DFT results

DFT-PBEsol run on HfFe2In (#123), on the lattice of TiFe2In finished: magnetic moment = 0.23 μ_B/atom
DFT-r2SCAN run on Fe3Co2Ga3 (#160), at 3 GPa finished: magnetic moment = 1.13 μ_B/atom
DFT-PBEsol run on RuRhFe2P4 (#6) finished: magnetic moment = 0.02 μ_B/atom
DFT-r2SCAN run on rokühnite (H4FeO2Cl2), +3% uniaxial strain along [001] finished: magnetic moment = 0.44 μ_B/atom; vs experiment: unstrained H4FeO2Cl2 (C2/m): saturation moment per atom 0.4722 μB (in a saturating field, 4 K, static-field magnetization)